Calculated properties

Measurements on TaBiO4 (Pnna) find a = 5.638, b = 11.773, c = 4.961 Å (diffraction, on the paper's own axes).
Q: What does DFT (PBE) give for TaBiO4 [Pnna, orthorhombic]?
A: The lattice constant a is 5.738 Å, the lattice constant b is 11.909 Å and the lattice constant c is 5.040 Å.

Experimentally, SnCl2 (Pnma) has a = 7.793, b = 4.43, c = 9.207 Å (diffraction, on the paper's own axes).
Q: What does RPBE give for PbCl2-type SnCl2 (remark: it relaxed far from the starting structure)?
A: The lattice constant a is 10.609 Å, the lattice constant b is 4.283 Å and the lattice constant c is 10.981 Å.

In the lab, Pd3Fe (Pm-3m) shows a = 3.848 Å (L1_2).
Task: estimate the HSEsol result for L12 Pd3Fe [Pm-3m, cubic].
Answer: lattice constant a 3.829 Å

Measurements on NaBr (Fm-3m) find a = 5.973 Å (cubic, 298 K, asymmetric X-ray film method).
Task: estimate the rVV10 result for rock-salt NaBr [Fm-3m, cubic].
Answer: lattice constant a 5.947 Å

Measurements on NaSi3BO8 (P-1) find a = 7.839, b = 12.373, c = 6.807 Å (triclinic feldspar, B ordered in T1o, single crystal, 300 K, C-1 setting, single-crystal X-ray diffraction, on the paper's own axes).
Task: estimate the HSE06 hybrid DFT result for NaSi3BO8 [P-1].
Answer: lattice constant a 6.828 Å, lattice constant b 7.231 Å, lattice constant c 7.465 Å, cell angle α 115.01 degrees, cell angle β 100.80 degrees and cell angle γ 106.96 degrees

Q: What does PBE0 give for Nb2Rb3AsSe11 [Cc, monoclinic]?
A: The lattice constant a is 15.290 Å, the lattice constant b is 13.795 Å, the lattice constant c is 10.194 Å and the cell angle β is 98.50 degrees.

As measured, Ti4BaO9 (Pmmn) has a = 3.794, b = 14.527, c = 6.293 Å (on the paper's own axes).
Q: What does r2SCAN meta-GGA give for Ti4BaO9 [Pmmn, orthorhombic]?
A: The lattice constant a is 3.786 Å, the lattice constant b is 14.571 Å and the lattice constant c is 6.323 Å.

In experiments on HgSe (F-43m), a = 6.085 Å (tiemannite, synthetic, X-ray diffraction).
Task: estimate the HSE06 hybrid DFT result for zinc-blende HgSe [F-43m, cubic].
Answer: lattice constant a 6.176 Å

As measured, Cr2S3O12 (R-3) has a = 8.132, c = 21.943 Å (hexagonal).
Task: estimate the rev-vdW-DF2 result for Cr2S3O12 [R-3, rhombohedral].
Answer: lattice constant a 8.129 Å and lattice constant c 22.101 Å

Experimentally, CoTa2O6 (P42/mnm) has a = 4.73, c = 9.16 Å (trirutile).
Q: What does r2SCAN0 give for CoTa2O6 [P42/mnm]?
A: The lattice constant a is 4.720 Å and the lattice constant c is 9.134 Å.

In experiments on HoFeO3 (Pnma), a = 5.283, b = 5.591, c = 7.61 Å (orthorhombic GdFeO3-type perovskite, 300 K, Pbnm setting, powder XRD, on the paper's own axes).
Task: estimate the r2SCAN meta-GGA result for HoFeO3 [Pnma].
Answer: lattice constant a 5.587 Å, lattice constant b 7.571 Å and lattice constant c 5.232 Å

Q: What does DFT (PBEsol) give for KEuSiS4 [P21]?
A: The lattice constant a is 6.474 Å, the lattice constant b is 6.495 Å, the lattice constant c is 8.626 Å and the cell angle β is 107.83 degrees.